cubic NiGe (Pm3̄m); PBE; bulk modulus: 134 GPa
orthorhombic FeCoPtNi (Pmmm), under biaxial strain of -2.4% in the (010) plane; LDA; magnetic moment: 1.34 μB/atom [measured: unstrained FeCoPtNi (alloy, Fm-3m): saturation moment per atom 1.452 μB (50 K, isothermal magnetization)]
orthorhombic YSc₂F₉ (Cmmm); PBEsol; lattice constant a: 5.828 Å; lattice constant b: 17.50 Å; lattice constant c: 4.146 Å; density: 2.748 g/cm³; mean distance to the nearest neighbour: 2.027 Å
GeTe, free-standing 2D crystal; SevenNet-0 (machine-learned potential); lowest optical phonon at the zone centre (negative if imaginary): 53.38 cm⁻¹
monoclinic AuZnGaAs₂ (P2/m); PBE; mean distance from the Au site to its 8 nearest neighbours: 2.765 Å
orthorhombic Ag₂CuSn (Pmm2); r²SCAN; lattice constant a: 4.653 Å; lattice constant b: 5.947 Å; lattice constant c: 5.007 Å; density: 9.541 g/cm³; mean distance to the nearest neighbour: 2.842 Å
half-Heusler TiCoSb, -2.4% axial strain in the [110] direction; GW (G0W0@PBE); calculated band gap: 1.35 eV
monoclinic Ga₄B₂N₃Sb₃ (Cm); r²SCAN; volume: 16.9 Å³/atom